Calculated properties

tetragonal ordered Sr1.5Ca0.5Zn [P4/mmm]; DFT-PBEsol; formation energy -0.10 eV per atom
Cr4AgZnTe8 [F-43m]; DFT-r2SCAN; formation energy -0.44 eV per atom
CeSb [Fm-3m]; MACE-MPA-0 (machine-learned potential); formation energy -1.04 eV per atom [measured: formation enthalpy = -253 kJ/mol (powder, 300 K, calorimetry)]
hexagonal TaMnGe [P-62m]; DFT-PBEsol; formation energy -0.35 eV per atom